monoclinic Sn2WO5 (C2/m, No. 12); DFT-HSE06; calculated VBM–CBM gap 3.0 eV
HgIn2Se4 (I-4); DD-RSH-CAM with spin-orbit coupling; calculated VBM–CBM gap 1.7 eV [experimental value: band gap = 1.58 eV (experimental column of Table 2)]
tetragonal GaAl7 (P4/mmm, No. 123); PBEsol, at 300 K with vibrations; PBEsol volume at 300 K including vibrational effects 16.64 Å^3/atom
hexagonal SrBi (P6_3/mmc, No. 194), partner: ZnO(10-10), face: (1 0 0); DFT-r2SCAN; work of adhesion to ZnO(10−10) (r2SCAN) 1.42 J/m^2; wetting ratio on ZnO(10−10) (r2SCAN) 1.41; interface energy with ZnO(10−10) (r2SCAN) 0.20 J/m^2